Formula	Symmetry	System	Functional	Volume [Å^3/atom]	experimental value
ordered Zr$_{0.5}$Ti$_{0.5}$O$_2$	I$\bar{4}$m2	-	MACE-MPA-0+D3(BJ) (machine-learned potential)	13.2	-
Cs2HfBr3I3	R3m	-	TPSS	45.5	-
Sr	Im-3m	-	DFT (r2SCAN)	55.8	Sr (Fm-3m): volume = 56.32 Å³/atom (diffraction)
Ba2CoSi2O7	P-421m	spins alternating (100) planes	DFT (PBEsol)	15.2	Ba2CoSi2O7 (P-421m): volume = 14.85 Å³/atom (293 K, diffraction)